G₀W₀@r2SCAN run on orthorhombic Ni5Ge (Cmmm), start: r²SCAN finished: λ_maj/λ_min for electrons at 2 eV (G0W0) = 2.6
the bands' velocities (r2SCAN, with PBEsol's spin-orbit correction) run on rhombohedral Th2PbC (R-3m) finished: plasma frequency (r2SCAN, with any SOC correction) = 4.13 eV
r2SCAN, from the optical spectrum run on Cs4Au7Sn2 (R-3m) finished: ωp,intra = 2.35 eV
MPB, on r2SCAN with the gap of HSE06 run on trigonal GaSiO3 (P-31m) finished: minimum wavelength for anomalous GVD in a waveguide = 683 nm
HSE06 hybrid DFT run on cubic Ca2SiO4 (Fd-3m) finished: volume per atom = 12.1 Å3/atom; vs measured: Ca2SiO4 (P21/c): volume = 12.32 Å³/atom (diffraction)
HSE06 hybrid DFT run on O3-NaScO2, temperature: 300 finished: HSE06 BTE lattice thermal conductivity κL in the best-conducting direction at 300 K = 15.05 W/mK, κL,avg (300 K, isotopically pure, BTE, HSE06) = 12.24 W/mK, relative weight of the four-phonon channel in the scattering of phonons that carry heat, from HSE06-based Boltzmann transport at 300 K = 9.4 %, phonon mean free path at which the normalized cumulative κL reaches 0.5 (BTE with HSE06, T = 300 K) = 14.5 nm, lattice thermal conductivity along the a axis at 300 K from the Boltzmann transport equation with HSE06 = 15.05 W/mK, HSE06-BTE κl ∥ b at 300 K = 15.05 W/mK
r2SCAN meta-GGA run on orthorhombic La4Ga6O15 (Ima2) finished: electronic dielectric constant = 3.85, lowest Γ-point optical vibrational wavenumber = 42 1/cm, maximum phonon frequency ω_max at Γ (with NAC) = 761 1/cm, mean infrared-active phonon frequency = 76 1/cm
r2SCAN meta-GGA run on orthorhombic Li2GeS3(100) surface (Cmc21) finished: γ_surf = 0.29 J m⁻²